Simulation summary

crystal & space group & system & method & calculated band-gap energy [eV] & measured \\
\hline
CdGeN$_2$ & R$\bar{3}$m, #166 & - & DFT (PBEsol) & 0.4 & - \\
zinc-blende AlP & F-43m & - & rSCAN & 1.9 & band gap 2.41 eV (zincblende, 298 K, indirect) \\
marcasite-type FeSe$_2$ & - & +2% uniaxial strain along [001] & GLLB-SC & 1.1 & unstrained FeSe2 (orthorhombic, Pnnm): band gap 1.0 eV \\
cuprite (Cu$_2$O) & - & -1% biaxial strain in the (001) plane & PBE0 & 2.7 & unstrained Cu2O (Pn-3m): band gap 2.2 eV (0 K) \\
Ti$_2$Ag & I4/mmm, #139 & on the lattice of Zr2Ag & DFT (PBE) & 0.0 & - \\
hexagonal Na$_3$P & P6$_3$/mmc, #194 & - & HSE06@PBE & 1.2 & - \\
rutile SnO$_2$ & - & -3% biaxial strain in the (001) plane & r2SCAN+D3(BJ) & 2.1 & unstrained SnO2 (P42/mnm): band gap 3.6 eV (bulk) \\
In$_2$GaN$_3$ & I4/mmm, #139 & - & PBE0 & 1.9 & - \\
BeZn$_2$S$_3$ & P3m1, #156 & +3% biaxial strain in the (10-10) plane, other dimensions held & GLLB-SC & 4.1 & - \\
KLaS$_2$ & R$\bar{3}$m, #166 & - & DFT (PBEsol) & 2.5 & KLaS2 (R-3m): optical gap 3.82 eV (at room temperature, from the photoluminescence excitation spectrum, on a lightly Eu-doped single crystal) \\
wurtzite MgO & P63mc & on the lattice of ZnO & DFT (PBEsol) & 3.6 & unstrained MgO (phase not stated): band gap 7.8 eV (bulk value, approximate) \\
InAlPAs & Pmm2, #25 & -1.5% biaxial strain in the (001) plane & r2SCAN+D4 & 1.3 & - \\
B3 BeS & - & +2.4% uniaxial strain along [111] & GW (G0W0 from PBE) & 4.5 & unstrained BeS (F-43m): band gap 5.5 eV \\
wurtzite ZnTe & P63mc & at 3 GPa & HSE06@PBE & 2.5 & ZnTe (P63mc): band gap 2.3 eV (nanostructure, micro-photoluminescence of single nanowires at room temperature) \\
Nb$_4$CN$_3$ & P4/mmm, #123 & - & r2SCAN meta-GGA & 0.0 & - \\
CsO$_3$Cl & R3m, #160 & - & DFT (PBEsol) & 5.2 & - \\